Calculated properties

DFT-PBEsol predicts that F$_4$KLu (space group R-3m, rhombohedral) has a G$_{VRH}$ of 32.29 GPa, a Young's modulus (Voigt–Reuss–Hill average) of 82.25 GPa, an elastic stiffness coefficient c$_{11}$ of 116.5 GPa, an elastic stiffness coefficient c$_{12}$ of 53.69 GPa, an elastic stiffness coefficient c$_{13}$ of 32.80 GPa and an elastic stiffness coefficient c$_{33}$ of 86.09 GPa.
DFT-PBEsol predicts that Hg$_2$Se$_2$TeZn (space group Immm, orthorhombic) has an electronic density of states near the Fermi level (within about 0.2 eV) of 0.462 states/eV per atom.
PET-OMat-S (machine-learned potential) predicts that Al$_5$B$_2$N$_7$ (space group R3m, rhombohedral) has a G$_{VRH}$ of 100.5 GPa, a Young's modulus (Voigt–Reuss–Hill average) of 260.7 GPa, an elastic stiffness coefficient c$_{11}$ of 326.1 GPa, an elastic stiffness coefficient c$_{12}$ of 190.5 GPa, an elastic stiffness coefficient c$_{13}$ of 90.04 GPa and an elastic stiffness coefficient c$_{33}$ of 538.6 GPa.
DFT-PBE gives Mn3SnO (space group R-3m) (on the lattice of Mn3SnC) a theoretical bandgap of 0.00 eV.
PET-OMat-S (machine-learned potential) gives La2Ru3Pt3B4 (space group P6/mmm) an elastic stiffness coefficient c$_{44}$ of 87.70 GPa.
DFT-PBE gives PtSi$_4$Ti$_3$ (space group Pm, monoclinic) an enthalpy of formation of -0.59 eV/atom.
DFT-PBE predicts that AuBa$_2$GaO$_4$ (space group P4/mmm, tetragonal) has a crystallographic density D$_x$ of 7.245 g/cm³, a ⟨d$_{NN}$⟩ of 2.317 Å, an a of 4.287 Å, a lattice parameter c of 7.551 Å and a mean distance d$_{avg}$ of the 8 nearest atoms from the Ba site of 2.856 Å.
DFT-PBEsol predicts that C$_2$Nb$_3$W (space group Cm, monoclinic) (uniaxial strain ε = -0.5% along [001]) has an electronic density of states near the Fermi level (within about 0.2 eV) of 0.393 states/eV per atom, a total energy per atom referenced to zero strain of 0.462 meV atom⁻¹ and a uniaxial stress (tension positive) of -1.996 GPa.
PBE+D3 predicts that SnTe2 (space group I-42d) has an enthalpy of formation of -0.07 eV/atom.
DFT-PBE predicts that LaCu2InO4 (space group C2/m) (+1% biaxial strain in the (001) plane) has a volume of 16.5 A^3/atom.
DFT-PBEsol predicts that C$_5$Si$_3$Ti$_2$ (space group P3m1, trigonal) (uniaxial strain ε = +2.4% along [1-100]) has an effective mass of electrons of 0.82 m_0.
PBE0@PBE predicts that GaP (space group R-3m, rhombohedral) has a theoretical E$_g$ (direct) of 2.512 eV. Measurements on GaP (F-43m) find a smallest direct gap of 2.78 eV (E0 end point of the alloy series).
DFT-r2SCAN gives Al$_2$GaInN$_4$ (space group P-6m2, hexagonal) (at a pressure of 8 GPa) an a of 3.421 Å, a lattice parameter c of 8.764 Å, a crystallographic density D$_x$ of 5.505 g/cm³, a ⟨d$_{NN}$⟩ of 1.975 Å, a shortest bond length from In to its first coordination sphere of 1.975 Å and a d$_{max}$ from In to its first coordination shell of 1.975 Å.
DFT-PBEsol gives CrMoN$_2$ (space group Pmm2, orthorhombic) an a of 2.705 Å, a lattice constant b of 2.765 Å, a lattice parameter c of 4.759 Å, a crystallographic density D$_x$ of 8.208 g/cm³ and a ⟨d$_{NN}$⟩ of 2.074 Å.
DFT (LDA) gives AgGaOSe (space group Pmm2, orthorhombic) (at a pressure of 2 GPa) an electronic density of states near the Fermi level (within about 0.2 eV) of 0.359 states/eV per atom.
RPBE predicts that AlC$_2$ScZn (space group P-4m2, tetragonal) has an effective mass of electrons of 0.21 m_0.
r2SCAN+D3(BJ) gives AgNO$_2$ (space group Imm2, orthorhombic) (uniaxial strain ε = +1.2% along [100]) a theoretical bandgap of 1.48 eV.
GFN1-xTB (tight binding) gives rock-salt AsIn (biaxial ε$_∥$ = -0.8%, (111) plane) (remark: without LO-TO splitting) a maximum zone-center phonon frequency (no LO-TO splitting) of 210 cm⁻¹. Experiment gives unstrained AsIn (F-43m) a highest zone-centre phonon of 214.8 cm⁻¹.
DFT-PBEsol gives K4ZnP2 (space group C2221) (+1.5% biaxial strain in the (001) plane) a total energy per atom referenced to zero strain of 1.203 meV atom⁻¹ and an average of the two in-plane principal stresses (tension taken as positive) of 0.693 GPa.
DFT-PBEsol predicts that Li2CuAlAs2 (space group R3m) (at 5 GPa) has an electronic density of states near the Fermi level (within about 0.2 eV) of 0.074 states/eV per atom.
PET-OMAD-S (machine-learned potential) predicts that ordered Sn$_{2.5}$Ge$_{1.5}$C (space group I-4m2, tetragonal) has an elastic stiffness coefficient c$_{44}$ of 33.16 GPa.
MACE-MPA-0 (machine-learned potential) gives C$_2$TaTi (space group R-3m, rhombohedral) a volume of 10.7 A^3/atom.
DFT-PBEsol predicts that C$_2$Hf$_4$N$_3$Ta (space group R-3m, rhombohedral) (biaxial ε$_∥$ = +0.8%, (0001) plane) has an a of 3.213 Å, a lattice parameter c of 38.69 Å, a crystallographic density D$_x$ of 13.84 g/cm³, a ⟨d$_{NN}$⟩ of 2.249 Å, a shortest bond length from N to its first coordination sphere of 2.247 Å and a d$_{max}$ from N to its first coordination shell of 2.300 Å.
DFT-PBEsol gives AgBiSeTe (space group R3m, rhombohedral) (biaxial ε$_∥$ = +1.2%, (11-20) plane) a lattice parameter c of 19.27 Å, a crystallographic density D$_x$ of 6.767 g/cm³, a ⟨d$_{NN}$⟩ of 2.770 Å, a shortest bond length from Te to its first coordination sphere of 2.797 Å, a d$_{max}$ from Te to its first coordination shell of 2.841 Å and an out-of-plane strain normal to (11-20) of -1.292 %.